{"formula": "K2MoCl4", "sg": "P4/mmm, tetragonal", "xc": "r²SCAN+rVV10", "enthalpy of formation [eV atom⁻¹]": -1.8}
{"formula": "LuBiGeWO8", "sg": "I-4, tetragonal", "xc": "r²SCAN", "V/N [Å³/atom]": 12}
{"formula": "Li2CoGeS4", "sg": "Pc", "xc": "r²SCAN", "net magnetic moment μ [μ_B/atom]": 0.0}
{"formula": "rock-salt GdS", "xc": "GGA-PBE", "crystal density [g/cm^3]": 7.13, "energy above the convex hull of competing phases [meV atom⁻¹]": -272, "cohesive energy E_c [eV atom⁻¹]": 5.47, "DOS at the Fermi level [per eV per atom]": 0.70, "experiment": "density 7.26 g/cm³ (cubic), cohesive energy 266 kcal/mol (mass spectrometry)"}
{"formula": "BaHfTe2Se", "sg": "Pnma, orthorhombic", "xc": "r²SCAN+rVV10", "crystal density [g/cm^3]": 6.81, "cohesive energy E_c [eV atom⁻¹]": 4.92}
{"formula": "LaB8", "sg": "R-3m", "xc": "GGA-PBE", "V/N [Å³/atom]": 8}
{"formula": "Zn(OH)2", "sg": "Cm", "xc": "r²SCAN+rVV10", "V/N [Å³/atom]": 9, "experiment": "Zn(OH)2 (P212121): volume 10.69 Å³/atom (diffraction)"}
{"formula": "MnCo2", "sg": "I4/mmm, tetragonal", "xc": "r²SCAN", "net magnetic moment μ [μ_B/atom]": 2.3}
{"formula": "ReRu4B5", "sg": "Amm2, orthorhombic", "xc": "r²SCAN", "elastic shear modulus [GPa]": 191, "Young modulus [GPa]": 481}
{"formula": "FeIr(BO3)2", "sg": "R-3, rhombohedral", "xc": "r²SCAN+U", "maximum magnetic moment on an individual atom [Bohr magnetons]": 4.02, "magnetisation μ_0M [T]": 0.00, "energetic preference for ferromagnetism over the lowest-lying alternative ordering [meV per magnetic atom]": -4}
{"formula": "Li2Mg(CO3)2", "sg": "C2/m", "xc": "r²SCAN", "net magnetic moment μ [μ_B/atom]": 0.0}
{"formula": "SrLu2O2F4", "sg": "P21/c", "xc": "HSE", "calculated minimum direct energy gap [eV]": 6.59}